Simulation summary

When Al$_2$NP (space group P3m1) (-2.4% strain applied along the [1$\bar{1}$00] axis) is calculated with PW91, the calculated E$_g$ is 0.0 eV.
We ran DFT (PBEsol) on Na$_6$BiSbO$_8$ (space group P2) (remark: doubtful) and found that its calculated E$_g$ is 1.3 eV.
When ordered Zn$_{0.5}$Cd$_{0.5}$Ge$_{0.5}$Si$_{0.5}$O$_3$ (space group R3) (+3% strain applied along the [0001] axis) is calculated with PBEsol+D3(BJ), the calculated E$_g$ is 2.3 eV.
When Fe$_3$CoPt$_3$Ni$_5$ (space group Pmm2) (biaxial ε$_∥$ = +1%, (001) plane) is calculated with DFT (PBE), the calculated E$_g$ is 0.0 eV.
When MoSeTe (space group P6$_3$mc) (biaxial ε$_∥$ = +1.5%, (0001) plane) is calculated with vdW-DF-cx, the calculated E$_g$ is 0.6 eV.
We ran optB88-vdW on Sr$_3$Hf$_2$ZrO$_9$ (space group P4/mmm) (biaxial ε$_∥$ = +3%, (001) plane) and found that its calculated E$_g$ is 3.3 eV.
We ran WC on antifluorite lithium sulphide (space group Fm$\bar{3}$m) (biaxial ε$_∥$ = +1%, (001) plane) and found that its calculated E$_g$ is 3.3 eV.
When TiSi$_2$O$_6$ (space group C2) is calculated with DFT (PBE), the calculated E$_g$ is 4.2 eV.
When SrPbAsBr (space group Pmm2) (in the SrPbAsI lattice) is calculated with HSE06@PBE, the calculated E$_g$ is 0.7 eV.
We ran vdW-DF-cx on NiGe2 (space group Cmce) (-2% biaxial strain in the (001) plane) and found that its calculated E$_g$ is 0.0 eV.
We ran HSE06@PBE on a nanosheet of Bi$_5$SbSeTe$_8$ and found that its calculated E$_g$ is 1.2 eV.
We ran DFT (PBE) on MgCu$_2$S$_2$ (space group P$\bar{4}$m2) (in the MgCu$_2$Se$_2$ lattice) and found that its calculated E$_g$ is 0.0 eV.
When CoNiAu$_2$Sn$_4$ (space group C2/m) is calculated with SCAN, the calculated E$_g$ is 0.0 eV.
We ran MS2 on AgCuS (space group Cmcm) (+2.4% uniaxial strain along [100], other dimensions held) and found that its calculated E$_g$ is 0.5 eV. In experiments on unstrained AgCuS (room-temperature orthorhombic (beta), Cmc21), the band gap is 0.9 eV (optical diffuse reflectance).
We ran BLYP on Zr6NbN7 (space group R-3m) (-1.5% biaxial strain in the (0001) plane) and found that its calculated E$_g$ is 0.0 eV.
When TiWAl (space group Fmm2) (-0.8% uniaxial strain along [010]) is calculated with LAK, the calculated E$_g$ is 0.0 eV.
We ran r2SCAN meta-GGA on AlCu (space group P4/nmm) (in the NiCu lattice) and found that its calculated E$_g$ is 0.0 eV. In experiments on unstrained AlCu (body-centered orthorhombic), the band gap is 0 eV (metallic, no gap).
When ScInO$_3$ (space group R3c) is calculated with HSE06 hybrid DFT, the calculated E$_g$ is 4.4 eV.
We ran r2SCAN meta-GGA on pyrophanite (MnTiO3) (space group R-3) and found that its calculated E$_g$ is 1.9 eV.
We ran HSE06@PBE on Sn$_2$SeH$_2$ (space group C2/m) and found that its calculated E$_g$ is 0.9 eV.
We ran PBEsol+D3(BJ) on KLi$_2$AuO$_2$ (space group I4mm) (+0.5% strain applied along the [110] axis) and found that its calculated E$_g$ is 2.6 eV.
When GaB$_5$N$_4$As$_2$ (space group P3m1) (at p = 8 GPa) is calculated with r2SCAN meta-GGA, the calculated E$_g$ is 0.0 eV.
When trigonal tellurium (space group P3$_1$21) (biaxial ε$_∥$ = -2%, (0001) plane) is calculated with AM05, the calculated E$_g$ is 0.0 eV. In experiments on unstrained Te (P3121), the band gap is 0.33 eV.
We ran optB86b-vdW on a sheet of InGaSSe and found that its calculated E$_g$ is 1.3 eV.
When monoclinic lithium metaborate (-2.25% strain applied along the [001] axis) is calculated with HSE06@PBE, the calculated E$_g$ is 7.6 eV. As measured, unstrained LiBO2 (P21/c) has an optical gap of 7.56 eV (vacuum-UV transmission cutoff).
When CsGeClI2 (space group Pmmm) (on the lattice of CsSnClI2) is calculated with PBEsol0, the calculated E$_g$ is 3.3 eV.
When Sr$_2$TiNbO$_6$ (space group P4/mmm) (biaxial ε$_∥$ = +0.8%, (100) plane) is calculated with DFT (PBEsol), the calculated E$_g$ is 0.0 eV.
When Rb$_3$TaO$_8$ (space group I$\bar{4}$2m) is calculated with r2SCAN meta-GGA, the calculated E$_g$ is 3.9 eV.
We ran DFT (PBE) on LaCuS$_2$ (space group P2$_1$/c) (+1% strain applied along the [010] axis) and found that its calculated E$_g$ is 1.3 eV.
When WRu$_3$O$_8$ (space group Pmmm) (+1% biaxial strain parallel to (001), zero out-of-plane strain) is calculated with DFT (PBEsol), the calculated E$_g$ is 0.0 eV.
When In$_2$Al$_5$Sb$_7$ (space group I$\bar{4}$m2) is calculated with DFT (PBEsol), the calculated E$_g$ is 0.8 eV.
When HfZrO4 (space group P-4m2) (+4.5% shear strain between [001] and [110]) is calculated with DFT (PBEsol), the calculated E$_g$ is 4.2 eV.